## WMo₂S₆ (Cm), +3% biaxial strain in the (001) plane, other dimensions held
PBE+D3(BJ) results
calculated smallest direct gap: 0.477 eV

## WZ AlAs, +1.5% shear strain between [0001] and [11-20]
PBEsol results
remark: without LO-TO splitting
top optical phonon: 357 cm⁻¹
experiment: unstrained AlAs (zinc blende, F-43m): highest zone-centre phonon 363 cm⁻¹ (Raman)

## C (Fd-3m), -0.5% uniaxial strain along [110]
GW (G₀W₀@PBE) results
calculated band gap: 5.36 eV
experiment: unstrained C (diamond, Fd-3m): band gap 5.45 eV (298 K)

## 21R-SiC, -2% biaxial strain in the (0001) plane
EDIP (force field) results
energy relative to the unstrained cell: 13.64 meV/atom
mean in-plane stress, positive in tension: -10.79 GPa

## IrCoSi₂ (P2₁), +1% uniaxial strain along [100]
PBEsol results
energy relative to the unstrained cell: 0.728 meV/atom
uniaxial stress, positive in tension: 1.968 GPa

## SnPt3S4 (Pmmm)
PBE results
remark: doubtful: it includes the strain energy of another functional's geometry
energy of formation: -0.30 eV per atom

## In₃AlP₃As (P3m1), +1.5% uniaxial strain along [0001], other dimensions held
GLLB-SC results
hole mass (harmonic mean over directions): 0.208 m_e

## Pb₂ZrTiO₆ (Pmm2)
SevenNet-0 (machine-learned potential) results
remark: without LO-TO splitting
top optical phonon: 714 cm⁻¹

## K₄Au₆S₅ (P31m)
PET-OMat-S (machine-learned potential) results
lowest optical phonon at the zone centre (negative if imaginary): 21.81 cm⁻¹

## CdZnO₂ (Cm), -1% biaxial strain in the (001) plane
PBEsol results
remark: doubtful: the gap is so narrow that the bands may be crossed or inverted
calculated smallest direct gap: 0.073 eV

## Fe₂Co₃Ni₃ (P4mm), -0.5% uniaxial strain along [001]
PBEsol results
lattice constant a: 3.493 Å
lattice constant c: 6.926 Å
density: 9.129 g/cm³
mean distance to the nearest neighbour: 2.450 Å
shortest distance from Fe to its first shell of neighbours: 2.438 Å
longest distance from Fe to its first shell of neighbours: 2.480 Å

## Ga₃AlAs₄ (Amm2)
PBE results
remark: without LO-TO splitting
top optical phonon: 350 cm⁻¹

## NbW3S7Se (P3m1)
LDA (VWN) results
density of states within about 0.4 eV of the Fermi level: 0.191 states/eV per atom

## SiGe₂N₄ (P2₁/m)
r2SCAN results
volume: 11.7 Å³ per atom

## Ca3Cr2O7 (Cmc21)
PBE+U results
volume: 11.7 Å³ per atom

## Co₃O₄ (Fd-3m), +2.4% biaxial strain in the (111) plane, other dimensions held
PW91 results
largest spin moment on one atom: 2.313 μB
experiment: unstrained Co3O4 (normal spinel, Fd-3m): ordered moment 3.02 μB (for Co)